Simulation summary

Calculations on CdBeH2F2 (Cmmm) with r2SCAN+rVV10 yield a calculated band gap of 3.71 eV.

Calculations on monoclinic GaInO3 with HSE06@PBE yield a calculated band gap of 3.36 eV. In the lab, it shows a band gap of 3.3 eV (β-Ga2O3 type, approximate).

Calculations on GaAlInP3 (P3m1) with HSE06@PBE yield a calculated band gap of 1.89 eV.

Calculations on GaNbC2 (P63mc) (on the lattice of GaVC2) with HSE yield a calculated band gap of 0.55 eV.

Calculations on Li4Ag3NaS4 (P-43m) (biaxial ε_∥ = +2%, (001) plane) with HSEsol yield a calculated band gap of 1.92 eV.

Calculations on Zn2Cd3Mg3O8 (Pmm2) (biaxial ε_∥ = +1.5%, (001) plane) with LAK yield a calculated band gap of 1.72 eV.

With PBE+D3(BJ), we obtain for PbSiP2 (R3m) (biaxially strained by +1.6% in the (0001) plane, cell otherwise fixed) a calculated band gap of 0.38 eV.

With GGA-PBE, we obtain for Ni4Pd4Ge3Si5 (Pm) (in the Co4Ni4Ge3Si5 lattice) a calculated band gap of 0.00 eV.

Calculations on Janus SnSSe (P3m1) (P = 1 GPa) with GW (G₀W₀@LDA) yield a calculated band gap of 1.10 eV. In the lab, SnSSe (alloy, P-3m1) shows a band gap of 1.59 eV (nanostructure, diffuse reflectance).

Calculations on alpha-NaAlO2 (R-3m) with r²SCAN yield a calculated band gap of 5.90 eV.

With rev-vdW-DF2, we obtain for CdBa2B6O12 (R-3) (in the Ba2CoB6O12 lattice) a calculated band gap of 4.71 eV. As measured, unstrained CdBa2B6O12 (R-3) has a band gap of 4.59 eV (powder, UV-vis-NIR diffuse reflectance).

With BLYP, we obtain for MgHf2O5 (Cmcm) (at 5 GPa) a calculated band gap of 4.98 eV.